strontium hafnate in Cmcm, Mg_Sr (4-fold site), x_Mg = 12.5%
functional: SCAN+rVV10
computed max. energy gap near EF: 4.618 eV
computed energy gap between occupied and unoccupied states: 4.618 eV
measured: undoped SrHfO3 (cubic perovskite, Pm-3m): band gap = 6.1 eV

SrGa₂B₂O₇ in Cmcm, N_O (site 4 of 4), x_N = 7.14%
functional: AM05
computed max. energy gap near EF: 2.931 eV
computed energy gap between occupied and unoccupied states: 0.162 eV

LiLa₂FeO₆ in R3̄
functional: DD-PBE0
remark: not the ground state
computed max. energy gap near EF: 1.884 eV
computed energy gap between occupied and unoccupied states: 1.884 eV
highest spin magnetic moment among all atomic sites: 2.478 μB

SnHgS₂ in P3̄m1
functional: DFT-HSE06
computed max. energy gap near EF: 0.468 eV
computed energy gap between occupied and unoccupied states: 0.468 eV

ordered MoS₀.₅SeTe₀.₅, Br_S in a sheet, x_Br = 16.7%
functional: DFT-r2SCAN
remark: doubtful: the cells may be in different spin or electronic states, so their differences needn't come from the stated change
computed max. energy gap near EF: 1.281 eV
computed energy gap between occupied and unoccupied states: 0.000 eV

pyrochlore lanthanum stannate, Fe_Sn, 1 in every 8 substituted
functional: vdW-DF2
remark: doubtful
computed max. energy gap near EF: 0.632 eV
measured: undoped La2Sn2O7 (pyrochlore, Fd-3m): band gap = 4.5 eV

ordered In₀.₅Ga₀.₅As in I4̄2m, Pb_Ga (site 2 of 2), x_Pb = 12.5%
functional: DFT-HSE06
computed max. energy gap near EF: 0.213 eV
computed energy gap between occupied and unoccupied states: 0.000 eV
measured: undoped In0.5Ga0.5As (alloy, F-43m): band gap = 0.75 eV

half-Heusler TiPtGe, Na_Ge, 1 in every 8 substituted
functional: DFT-r2SCAN
remark: doubtful: the moment doesn't fit the electron count, so bands are partly filled on this k-mesh
computed max. energy gap near EF: 0.256 eV
computed energy gap between occupied and unoccupied states: 0.000 eV

ordered Hf₀.₆Ti₀.₄S₀.₈Se₁.₂, two-dimensional crystal
functional: HISS
remark: doubtful
computed max. energy gap near EF: 1.309 eV
computed energy gap between occupied and unoccupied states: 1.309 eV

Pb₆SSe₃Te₂ in Pmm2
functional: DFT-HSE06
computed max. energy gap near EF: 0.767 eV
computed energy gap between occupied and unoccupied states: 0.767 eV

RbAlC₂O₆ in R3̄, Cd_Al, 1 in every 4 substituted
functional: DD-RSH-CAM
computed max. energy gap near EF: 7.633 eV
computed energy gap between occupied and unoccupied states: 0.000 eV
net spin magnetization integrated over the cell: 1 μB
highest spin magnetic moment among all atomic sites: 0.096 μB

Ag₂CdSiSe₄ in I4̄2m
functional: DFT-r2SCAN
computed max. energy gap near EF: 0.760 eV
computed energy gap between occupied and unoccupied states: 0.760 eV

γ-yttrium disilicate, S_O (site 3 of 4), x_S = 7.14%
functional: DFT-HSE06
computed max. energy gap near EF: 5.960 eV
computed energy gap between occupied and unoccupied states: 5.960 eV

BeCdSe₂ in I4̄2d, V_Be⁰, 32-atom supercell
functional: DFT-HSE06
computed max. energy gap near EF: 2.447 eV
computed energy gap between occupied and unoccupied states: 0.000 eV

BaSr2Ti3O9 in P-3m1
functional: DFT-HSE06
computed max. energy gap near EF: 3.267 eV
computed energy gap between occupied and unoccupied states: 3.267 eV

red lead in Pbam, Se_Pb (site 1 of 2), 1 in every 12 substituted
functional: DFT-HSE06
computed max. energy gap near EF: 2.132 eV
computed energy gap between occupied and unoccupied states: 2.132 eV
measured: undoped Pb3O4 (P42/mbc): band gap = 2.1 eV (powder, optical)